Within PBEsol, a (101) slab of LaFe$_2$P$_2$ (I4/mmm) (3.6 Å slab) (remark: doubtful) is found to have a surface energy of 1.94 J/m2.

Within LDA, a neutral native O interstitial in ordered Sn$_{0.5}$Si$_{0.5}$O$_2$ (Cmmm) (24-atom supercell, referenced to the pure elements) (remark: doubtful: it includes the strain energy of another functional's geometry) is found to have a formation energy of 1.27 eV.

A (010) slab of ordered BiSbSe$_{1.5}$Te$_{1.5}$ (Cm) (8.4 Å slab) was studied in WC (remark: doubtful: it includes the strain energy of another functional's geometry), where its surface energy equals 0.32 J/m2.

Within r2SCAN, a neutral vacant O site (site 1 of 4) in LuScSi$_2$O$_7$ (C2) (33-atom supercell, referenced to the pure elements) (remark: doubtful: it includes the strain energy of another functional's geometry) is found to have a formation energy of 6.46 eV.

Within LDA, a film with its surfaces parallel to the (110) planes of scandium nitride (about 10 Å thick, with titanium in place of the outermost scandium) is found to have a net magnetic moment of 0.06 μB/atom.

Within optB88-vdW, a Nb dopant on a Hf site (next to 5 S and 1 Se) in ordered HfSSe$_{0.5}$Te$_{0.5}$ (Pm) (1 in every 8 substituted) is found to have a density of states within about 0.4 eV of the Fermi level of 0.426 states/eV per atom.

Within AM05, wurtzite AlN (P63mc) is found to have a formation energy of -1.49 eV/atom. When it is measured, the formation enthalpy is -76.1 kcal/mol (298 K, dissociation pressure).

A film with its surfaces parallel to the (110) planes of cobalt disilicide (about 9 Å thick, with molybdenum in place of the outermost silicon) was studied in r2SCAN, where its net magnetic moment equals 0.17 μB/atom.

A (110) slab of MoGeSi (I4mm) (11.5 Å slab) was studied in vdW-DF-C09, where its work function equals 4.18 eV.

TiPN$_3$ (Amm2) was studied in r2SCAN, where its calculated widest gap near the Fermi level equals 0.859 eV and its calculated gap between filled and empty levels equals 0.859 eV.

VWN$_2$ (Imm2) was studied in PET-OMAD-S (machine-learned potential), where its volume equals 9.3 Å³/atom.

Within LDA, a (11$\bar{2}$0) slab of ordered ZnS$_{0.5}$Te$_{0.5}$ (R3m) (6.1 Å slab) is found to have an electron affinity of 3.87 eV.

A (0001) slab of MoSn$_2$ (P6$_2$22) (12.3 Å slab) was studied in PBEsol, where its work function equals 4.29 eV.

The (100) surface of TiCd (P4/nmm) (8.6 Å film) was studied in PET-OMat-S (machine-learned potential), where its surface energy equals 1.08 J/m2.

Within PBE, a (11$\bar{2}$0) slab of ordered Mg$_{0.5}$Cd$_{0.5}$Se$_{0.75}$Te$_{0.25}$ (P3m1) (6.6 Å slab) is found to have an ionization energy of 5.82 eV.

Within PBE0@PBE, the (11-20) surface of CaCN2 (R-3m) (5.6 Å film) is found to have a calculated smallest direct gap of 4.477 eV.

Within SCAN, the (110) surface of SrB6 (Pm-3m) (5.9 Å film) is found to have a work function of 4.91 eV. When SrB6 (Pm-3m) is measured, the work function is 2.845 eV (polycrystal, thermionic effective work function).

RuIr (P$\bar{6}$m2) was studied in revPBE (remark: doubtful: it includes the strain energy of another functional's geometry), where its formation energy equals -0.01 eV/atom.

Within HSE06@PBE, a free-standing 2D crystal of PbHgTe$_2$ (R3m) (3 monolayers) (remark: doubtful) is found to have an ionization energy of 5.22 eV.

A (10$\bar{1}$0) slab of thallium bismuth telluride (R$\bar{3}$m) (4.0 Å slab) was studied in SevenNet-0 (machine-learned potential), where its surface energy equals 0.25 J/m2.

Within WC, ScS (Immm) (under -0.75% of biaxial strain in the (110) plane) is found to have a density of states within about 0.4 eV of the Fermi level of 0.501 states/eV per atom.

Within PBEsol, a (111) slab of fluorite-type PtIn$_2$ (11.2 Å slab) is found to have a work function of 3.92 eV.

Within PBEsol, a (0001) slab of InCu$_3$O$_2$ (R$\bar{3}$m) (6.5 Å slab) (remark: doubtful: it includes the strain energy of another functional's geometry) is found to have a surface energy of 0.17 J/m2.

A (11$\bar{2}$0) slab of ordered Ga$_{0.6}$Al$_{0.4}$P$_{0.4}$As$_{0.6}$ (R3m) (8.0 Å slab) was studied in PBE+D3, where its calculated band gap equals 1.17 eV.

cobalt monoboride (Pnma) was studied in PBEsol, where its lattice constant a equals 5.078 Å, its lattice constant b equals 3.050 Å, its lattice constant c equals 3.884 Å, its density equals 7.702 g/cm³, its mean distance to the nearest neighbour equals 1.953 Å and its shortest distance between two atoms equals 1.844 Å. Experiment gives it a = 5.243, b = 3.037, c = 3.948 Å (diffraction, on the paper's own axes) and a density of 7.32 g/cm³ (orthorhombic).

An As dopant on a Si site (site 2 of 2) in cobalt monosilicide (R3) (+1.6% biaxial strain in the (111) plane, 1/16 doping) was studied in PBEsol, where its calculated gap between filled and empty levels equals 0.000 eV.

A (010) slab of fergusonite yttrium niobate (5.5 Å slab) was studied in PBEsol, where its electron affinity equals 3.06 eV.

Within r2SCAN, a N dopant on an O site (4-fold site) in lithium metagermanate (Cmc2$_1$) (1 in every 18 substituted) is found to have a lattice constant a of 9.642 Å, a lattice constant b of 5.475 Å, a lattice constant c of 4.844 Å, a mean distance from the doped site to its 4 nearest neighbours of 1.968 Å and a change in volume per atom of 0.912 %.

Within PBEsol, a neutral vacant O site in rhombohedral perovskite BiAlO$_3$ (40 atoms per supercell) is found to have a largest shift of a host atom of 0.396 Å.

A Sb dopant on a Ge site in ordered Ge$_{0.5}$Si$_{2.5}$N$_4$ (R$\bar{3}$m) (1 in every 4 substituted) was studied in PBE, where its lattice constant a equals 5.589 Å, its lattice constant c equals 13.80 Å, its mean distance from the doped site to its 6 nearest neighbours equals 2.063 Å and its change in volume per atom equals 1.856 %.

Within HSE06@PBE, a neutral As-on-Al antisite in CuAu-I In$_{0.5}$Al$_{0.5}$As (biaxially strained by +2% in the (001) plane, cell of 32 atoms) is found to have a calculated widest gap near the Fermi level of 0.739 eV and a calculated gap between filled and empty levels of 0.739 eV.

A free-standing 2D crystal of ordered GeS$_{0.5}$Se$_{0.5}$ (Pmc2$_1$) (3 monolayers) was studied in rev-vdW-DF2 (remark: doubtful), where its ionization energy equals 4.64 eV. Experiment gives GeS0.5Se0.5 (alloy, Pnma) an ionisation energy of 5.6 eV (XPS).